Hf₂Zr₅N₇ (space group No. 12) (+2.4% biaxial strain in the (010) plane, other dimensions held) was studied in DFT (PBEsol), where its mean distance to the nearest neighbour equals 2.279 Å, its shortest distance from N to its first shell of neighbours equals 2.252 Å and its longest distance from N to its first shell of neighbours equals 2.365 Å.
Zr₂NbN₃ (space group No. 63) was studied in DFT (PBEsol) (remark: doubtful: it includes the strain energy of another functional's geometry), where its formation energy equals -1.7 eV/atom.
SrPbLa4O8 (space group Amm2) was studied in DFT (r2SCAN) (remark: doubtful: it includes the strain energy of another functional's geometry), where its formation energy equals -3.1 eV/atom.
KEuHfNbO₆ (space group No. 216) was studied in hybrid DFT (HSE06), where its net magnetic moment equals 0.7 μB/atom.
Measurements on AlP (zincblende, F-43m) find a band gap of 2.41 eV (298 K, indirect). 2H-aluminum monophosphide was studied in HSE06@PBE, where its calculated band gap equals 2.7 eV.
Ca₄ZnBi (space group No. 99) was studied in DFT (PBE) (remark: without LO-TO splitting), where its highest zone-center phonon frequency equals 217 cm-1.
Within AM05, In₄NPAs₂ (space group No. 8) (Cm order with 46% unlike pairs) is found to have a volume of 24 Å³/atom.
When TiNi (Pm-3m) is measured, the bulk modulus is 140 GPa (B2). B2 TiNi (space group Pm-3m) was studied in DFT (PBE), where its bulk modulus equals 158 GPa.
Cd6SeTe5 (space group P2/m) was studied in rSCAN (remark: doubtful), where its density of states within about 0.4 eV of the Fermi level equals 0.211 states/eV per atom.
Within DFT (PBE), CSiO₄ (space group No. 65) (remark: doubtful: it relaxed to a cell whose proportions differ from the given one's by over 8%) is found to have a mean electron effective mass of 0.49 m_e.
Cd2SeTe (space group P3m1) (+0.8% biaxial strain in the (0001) plane) was studied in bond-order (force field), where its energy relative to the unstrained cell equals 1.087 meV/atom and its mean in-plane stress, positive in tension equals 0.684 GPa.
Within DFT (PBEsol), Ta2Ge (space group P-3m1) is found to have a density of 13.54 g/cm³, a mean distance to the nearest neighbour of 2.635 Å, a lattice constant a of 3.284 Å, a lattice constant c of 5.704 Å and a mean distance from the Ge site to its 6 nearest neighbours of 2.635 Å.
Within PET-OMat-S+D3(BJ) (machine-learned potential), rutile-type zirconium oxide (-1.5% biaxial strain in the (001) plane) is found to have an energy relative to the unstrained cell of 6.048 meV/atom and a mean in-plane stress, positive in tension of -5.096 GPa.
Within DFT (PBE), Ta₃Al₅ (space group No. 47) (+1% biaxial strain in the (001) plane) is found to have a density of states within about 0.2 eV of the Fermi level of 0.530 states/eV per atom, an energy relative to the unstrained cell of 2.182 meV/atom and a mean in-plane stress, positive in tension of 2.040 GPa.
NaLaZr₂O₆ (space group No. 121) (+3% biaxial strain in the (001) plane) was studied in HSE06@PBE, where its calculated smallest direct gap equals 5.424 eV.
Within PBE0@PBE, Cd2Ga2O5 (space group P-3m1) (at 4 GPa) is found to have a calculated smallest direct gap of 2.880 eV.
Sn₄S₅Se₃ (space group No. 6) (Pm order with 33% unlike pairs) was studied in PBE+D3(BJ), where its energy relative to the Pm order with 50% unlike pairs equals 2.611 meV/atom.
Experimentally, MgZnO2 (alloy, P63mc) has a band gap of 4.5 eV (film). Within r2SCAN+rVV10, MgZnO₂ (space group No. 26) (on the lattice of CdZnO2) is found to have a calculated smallest direct gap of 2.028 eV.
LaInSTe (space group No. 160) was studied in MACE-MPA-0 (machine-learned potential), where its volume equals 34 Å³/atom.
Within DFT (PBE), CrFeCN (space group No. 156) (-0.8% biaxial strain in the (0001) plane) is found to have a density of states within about 0.2 eV of the Fermi level of 0.675 states/eV per atom, a mean Fermi velocity of 2.365 10⁵ m/s, a spin polarisation near the Fermi level of -18.96 %, a largest spin moment on one atom of 1.276 μB and an energy relative to the unstrained cell of 1.630 meV/atom.
NaLiTa₂S₆ (space group No. 146) was studied in HSE06@PBE, where its calculated band gap equals 1.9 eV.
Within DFT (LDA), Sn₄Hf₃GeN₈ (space group No. 6) (+1% biaxial strain in the (100) plane) is found to have a longest distance from Sn to its first shell of neighbours of 2.278 Å and a strain normal to the (100) plane of -0.864 %.
Within MACE-MPA-0 (machine-learned potential), CaFe₂Te₄ (space group No. 74) (remark: doubtful: it relaxed to a cell whose proportions differ from the given one's by over 8%; without LO-TO splitting) is found to have a highest zone-center phonon frequency of 212 cm-1.
YReRu₂Si₂ (space group No. 65) (+1% uniaxial strain along [100]) was studied in DFT (PBE) (remark: doubtful), where its density of states within about 0.2 eV of the Fermi level equals 0.819 states/eV per atom.
Within PBE+D3(BJ), double perovskite Ba₂AgO₆I (at 6 GPa) is found to have a volume of 15 Å³/atom.
Experiment gives KBiO2 (C2/c) a volume of 18.92 Å³/atom (diffraction). KBiO₂ (space group No. 166) was studied in DFT (PBE), where its volume equals 18 Å³/atom.
copper indium oxide (CuInO₂) (space group No. 166) (on the lattice of CuRhO2) was studied in GLLB-SC (remark: doubtful), where its hole mass (harmonic mean over directions) equals 2.293 m_e.
HfZr₂N₃ (space group No. 139) was studied in DFT (PBE), where its volume equals 12 Å³/atom.
MgGeO₂ (space group No. 36) (+1.5% uniaxial strain along [010]) was studied in r2SCAN+rVV10, where its mean electron effective mass equals 0.41 m_e.
stannite-type Cu₂HgSiTe₄ (-3.6% biaxial strain in the (001) plane, other dimensions held) was studied in DFT (PBEsol) (remark: without LO-TO splitting), where its highest zone-center phonon frequency equals 389 cm-1.
Within PBE+D3(BJ), AsTaF₈ (space group No. 65) (remark: doubtful: the result may have an error that comes from the set-up or the analysis) is found to have a mean electron effective mass of 1.81 m_e.
Co₄HfZrSi₄ (space group No. 12) (-3% uniaxial strain along [100], other dimensions held) was studied in DFT (PBE), where its density of states within about 0.2 eV of the Fermi level equals 0.522 states/eV per atom.